Simulation summary

Calculations on TiGa6 (P6_3/mmc) with r2SCAN yield a volume per atom of 16.9 Å^3/atom.

With HSE06, we obtain for AgMg2InS4 (Cm) a computed electronic band gap of 1.70 eV.

Calculations on C8H8BrNO (P-1) with HSE06 yield a computed minimum direct band gap of 4.16 eV and a computed SOC-corrected band gap of 4.13 eV.

With r2SCAN, we obtain for Ta2Pd6Pt (C2/m) an average net Bader charge per Ta atom of 1.58 e, an average net Bader charge per Pd atom of -0.39 e and an average net Bader charge per Pt atom of -0.82 e.

With r2SCAN, we obtain for neptunium trihydride (NpH3) (Cmc2_1) a magnetic moment per atom of 0.33 μB per atom.

Calculations on Mg3ZrRh3 (Cmmm) with r2SCAN yield a R at λ = 450 nm of 48 %, a R at λ = 550 nm of 51 %, a R at λ = 633 nm of 54 % and a R at λ = 650 nm of 55 %.

Calculations on boron sulfide (B2S3) (Cc) with HSE06 yield a computed electronic band gap of 3.02 eV. As measured, B2S3 (phase not stated) has a band gap of 3.7 eV.

Calculations on Li3DyEr2S6 (C2/m) with r2SCAN shifted to the HSE06 gap yield a refractive index along c* at a wavelength of 589 nm of 2.36, a refractive index at 589 nm for light polarized along b of 2.47 and a refractive index along the a axis at 589 nm of 2.47.

With r2SCAN+rVV10, we obtain for AgSn2GeAs4 (I-42m) a stiffness coefficient c11 of 73.0 GPa, a stiffness coefficient c12 of 49.0 GPa, a stiffness coefficient c13 of 50.8 GPa, a stiffness coefficient c33 of 58.0 GPa, a stiffness coefficient c44 of 10.5 GPa and a stiffness coefficient c66 of 3.7 GPa.

Calculations on scheelite-type ScVO4 (I41/a) with GW (G0W0@r2SCAN) yield a computed minimum direct band gap of 4.11 eV, a Z factor at the valence band edge of 0.73 and a renormalisation factor Z at the conduction-band minimum of 0.73. In the lab, ScVO4 (I41/amd) shows an optical gap of 3.49 eV (77 K, lowest band of the luminescence excitation spectrum).

With r2SCAN, we obtain for Ba2Rh3 (Cmce) a DOS at EF of 0.58 per eV per atom.

Calculations on NaI·2H2O (P-1) with r2SCAN+rVV10 shifted to the HSE06 gap yield a refractive index at 589 nm in a direction 6° from the b axis of 1.65, a refractive index n at 20° from [100] (λ = 589 nm) of 1.68 and a refractive index (589 nm, nearly ⊥ ab plane) of 1.69.

With HSE06, we obtain for Eu2GeOsO8 (C2) a computed electronic band gap of 0.82 eV.

With r2SCAN, we obtain for Ba2MoO5 (I4mm) an average net Bader charge per Ba atom of 1.62 e, an average net Bader charge per Mo atom of 2.68 e and an average net Bader charge per O atom of -1.18 e.

Calculations on Y2AlSi2 (P4/mbm) with r2SCAN yield an imaginary part of the interband dielectric function at 0.5 eV of 32, an imaginary part of the interband dielectric function at 0.75 eV of 24, an imaginary part of the interband dielectric function at 1 eV of 17, an imaginary part of the interband dielectric function at 1.25 eV of 21, an imaginary part of the interband dielectric function at 1.5 eV of 22 and an imaginary part of the interband dielectric function at 2 eV of 21.

Calculations on CaAsSe3 (P2_1/c) with r2SCAN+rVV10 yield a formation energy per atom of -0.93 eV per atom.

With r2SCAN shifted to the HSE06 gap+SOC, we obtain for Cs2TlGaF6 (Fm-3m) an optical absorption edge at 10 μm⁻¹ (direct transitions only) of 6.13 eV, an absorption coefficient at 589 nm from direct transitions of 0.00 per μm and a photovoltaic efficiency limit of a 0.5 μm film from direct optical transitions of 0.0 %.

With r2SCAN, we obtain for HfZrSbP (P-3m1) a resistivity × MFP, worst axis of 51.6 ×10⁻¹⁶ Ω m².

With r2SCAN shifted to the HSE06 gap, we obtain for RbNpTiO5 (C2/c) a computed excess of the optical onset over the energy gap of 0.25 eV, an optical absorption edge at 10 μm⁻¹ (direct transitions only) of 3.11 eV, an absorption coefficient at 589 nm from direct transitions of 0.00 per μm and a photovoltaic efficiency limit of a 0.5 μm film from direct optical transitions of 4.7 %.

With r2SCAN+rVV10, we obtain for Cu2UI8 (C2/m) a volume per atom of 39.5 Å^3/atom.

With r2SCAN+SOC, we obtain for CrRhGa2 (Fm-3m) an orbital magnetic moment of chromium with spins along the a axis of -0.009 Bohr magnetons and an orbital magnetic moment of rhodium with spins along the a axis of -0.003 Bohr magnetons.

Calculations on potassium selenocyanate (KSeCN) (P2_1/c) with r2SCAN+rVV10 yield a shortest C–N bond length of 1.17 Å, a shortest C–Se bond length of 1.79 Å and a shortest K–N bond length of 2.79 Å.

Calculations on BaSm2NiO5 (Immm) with r2SCAN yield a mean-field transition temperature TMF without 4f moments of 260 K, a θCW without 4f moments of -245 K, a bandwidth of the spin-wave dispersion of 73 meV and a maximum magnon velocity of 42 km s⁻¹.

Calculations on Rb3Na2ReO6 (C2/m) with r2SCAN yield a volume per atom of 17.6 Å^3/atom.